{"compound": "Pt10In2CS", "space_group": "Pmmm, no. 47", "method": "SevenNet-l3i5 (machine-learned potential)", "remark": "without LO-TO splitting", "highest zone-center phonon frequency [cm⁻¹]": 264}
{"compound": "In2Ga2AlSb5", "space_group": "R3m, no. 160", "system": "-0.75% equibiaxial strain in (0001)", "method": "MACE-MPA-0+D3(BJ) (machine-learned potential)", "remark": "without LO-TO splitting", "highest zone-center phonon frequency [cm⁻¹]": 295}
{"compound": "MgW", "space_group": "Cmmm", "system": "-3% biaxial strain in the (010) plane", "method": "PET-OMat-S (machine-learned potential)", "remark": "without LO-TO splitting", "highest zone-center phonon frequency [cm⁻¹]": 337}
{"compound": "tungsten disulphide", "system": "two-dimensional (2D) nanosheet", "method": "r2SCAN", "remark": "without LO-TO splitting", "highest zone-center phonon frequency [cm⁻¹]": 438}
{"compound": "CsCl-type MgTl", "method": "PBEsol", "remark": "without LO-TO splitting", "highest zone-center phonon frequency [cm⁻¹]": 150}
{"compound": "CaTi2SnO6", "space_group": "P4/mmm, no. 123", "method": "MACE-MPA-0+D3(BJ) (machine-learned potential)", "remark": "without LO-TO splitting", "highest zone-center phonon frequency [cm⁻¹]": 798}
{"compound": "Sc2InAlO6", "space_group": "R3, no. 146", "method": "r2SCAN", "remark": "without LO-TO splitting", "highest zone-center phonon frequency [cm⁻¹]": 662}
{"compound": "orthorhombic cadmium orthostannate", "method": "r2SCAN", "remark": "without LO-TO splitting", "highest zone-center phonon frequency [cm⁻¹]": 612}
{"compound": "GeSi2", "space_group": "Imma, no. 74", "method": "r2SCAN", "remark": "without LO-TO splitting", "highest zone-center phonon frequency [cm⁻¹]": 504}
{"compound": "SrMg", "space_group": "Pm-3m", "method": "PBEsol", "remark": "without LO-TO splitting", "highest zone-center phonon frequency [cm⁻¹]": 171}
{"compound": "zinc-blende indium(III) antimonide", "system": "+1% equibiaxial strain in (001)", "method": "PBE", "remark": "without LO-TO splitting", "highest zone-center phonon frequency [cm⁻¹]": 164, "experimental value": "unstrained InSb (zincblende, F-43m): highest zone-centre phonon 179.6 cm⁻¹ (300 K, polarized micro-Raman)"}
{"compound": "GaAl7P8", "space_group": "Pm, no. 6", "system": "uniaxial [010] strain of +2%, laterally clamped", "method": "PBEsol", "remark": "without LO-TO splitting", "highest zone-center phonon frequency [cm⁻¹]": 423}
{"compound": "YNbN2S", "space_group": "P-6m2", "system": "+0.5% uniaxial strain along [0001]", "method": "MACE-MPA-0 (machine-learned potential)", "remark": "without LO-TO splitting", "highest zone-center phonon frequency [cm⁻¹]": 680}
{"compound": "Ge3Si", "space_group": "P-4m2, no. 115", "system": "+0.75% axial strain in the [100] direction", "method": "PET-OMat-S (machine-learned potential)", "remark": "without LO-TO splitting", "highest zone-center phonon frequency [cm⁻¹]": 381}
{"compound": "TaNb4C5", "space_group": "R-3m, no. 166", "method": "PET-OMAD-S (machine-learned potential)", "remark": "without LO-TO splitting", "highest zone-center phonon frequency [cm⁻¹]": 668}
{"compound": "zirconium chloronitride", "system": "two-dimensional (2D) nanosheet, in-plane strain: -1.2%, biaxial", "method": "PBEsol", "remark": "without LO-TO splitting", "highest zone-center phonon frequency [cm⁻¹]": 676}
{"compound": "Cd8SSe3Te4", "space_group": "C2/m, no. 12", "method": "PET-MAD-S 1.6 (machine-learned potential)", "remark": "without LO-TO splitting", "highest zone-center phonon frequency [cm⁻¹]": 180}
{"compound": "alpha-stannous oxide", "system": "+1.6% equibiaxial strain in (001)", "method": "revPBE+D3(BJ)", "remark": "without LO-TO splitting", "highest zone-center phonon frequency [cm⁻¹]": 506}
{"compound": "SnGeTe2", "space_group": "R-3m, no. 166", "method": "MACE-MPA-0 (machine-learned potential)", "remark": "without LO-TO splitting", "highest zone-center phonon frequency [cm⁻¹]": 141}
{"compound": "half-Heusler LuNiBi", "method": "SevenNet-l3i5 (machine-learned potential)", "remark": "without LO-TO splitting", "highest zone-center phonon frequency [cm⁻¹]": 165}
{"compound": "trigonal tellurium", "system": "at 3 GPa", "method": "r²SCAN+rVV10", "remark": "without LO-TO splitting", "highest zone-center phonon frequency [cm⁻¹]": 135, "experimental value": "Te (trigonal, P3121) at ambient pressure: highest zone-centre phonon 140 cm⁻¹ (300 K, Raman scattering)"}
{"compound": "TaNbP2", "space_group": "Imm2", "method": "r2SCAN", "remark": "without LO-TO splitting", "highest zone-center phonon frequency [cm⁻¹]": 400}
{"compound": "gallium(II) selenide", "system": "two-dimensional (2D) nanosheet, in-plane strain: +2%, biaxial", "method": "MACE-MPA-0 (machine-learned potential)", "remark": "without LO-TO splitting", "highest zone-center phonon frequency [cm⁻¹]": 273}
{"compound": "CaZrO3", "space_group": "P4mm", "system": "on the lattice of PbZrO3", "method": "PBEsol", "remark": "without LO-TO splitting", "highest zone-center phonon frequency [cm⁻¹]": 572}